DFT results

WTi2Si6 [C222], on the lattice of WMo2Si6; DFT (r2SCAN); density of states within about 0.2 eV of the Fermi energy: 0.274 states/eV per atom
tetragonal GdTeCl [P4/nmm]; DFT (r2SCAN); θD from elastic constants: 245.9 K
tetragonal Hf3TaC4 [P4/mmm]; SCAN; E_f: -1.01 eV per atom
hexagonal N [P63/mmc], uniaxial ε_[11-20] = +4.5%, ε⊥ = 0; HSE06+D3; calculated VBM–CBM gap: 9.28 eV [observed: N2 (Pa-3): optical gap = 8.5 eV (film, 6 K, VUV absorption)]
rhombohedral BaNiGa2 [R-3m], lattice parameters set to BaIrGa2 values; revTPSS; density of states within about 0.2 eV of the Fermi energy: 0.813 states/eV per atom; mean carrier speed at the Fermi energy: 4.039 10⁵ m/s
Cu3As [Pm-3m]; AFQMC; cohesive energy (E_coh): 3.030 eV per atom
cubic Pd2NiSn [Fm-3m]; DFT (r2SCAN); E_f: -0.30 eV per atom
Mg5ZnO6 [P-3m1], at 5 GPa; HSE06+BSE; EB of the lowest-lying direct exciton: 0.641 eV; n_BSE(589 nm): 1.844